DFT results

- cubic BaSnO3 (Pm-3m, #221), at 2 GPa: DFT (LDA) mean atomic volume 13.4 A^3/atom; vs experiment: BaSnO3 (Pm-3m) at ambient pressure: volume 13.87 Å³/atom (diffraction)
- trigonal In3Al3P2As4 (P3m1, #156): optB88-vdW mean atomic volume 25.3 A^3/atom
- monoclinic SrCa4MgO6 (C2/m, #12): DFT (r2SCAN) mean atomic volume 13.7 A^3/atom
- monoclinic KRb5Au2Br4 (C2/m, #12): r2SCAN+SOC mean atomic volume 40.9 A^3/atom
- rhombohedral In5Ga2As2Sb5 (R3m, #160): DFT-PBEsol mean atomic volume 31.1 A^3/atom
- monoclinic Fe3Pt (P2/m, #10): DFT-PBEsol mean atomic volume 12.6 A^3/atom; vs experiment: Fe3Pt (Pm-3m): volume 12.97 Å³/atom (diffraction)
- rhombohedral Ru3Co2Si5 (R-3m, #166): PET-OMat-S (machine-learned potential) mean atomic volume 12.1 A^3/atom
- Te-I: DFT (r2SCAN) mean atomic volume 36.2 A^3/atom; vs experiment: volume 33.77 Å³/atom (diffraction)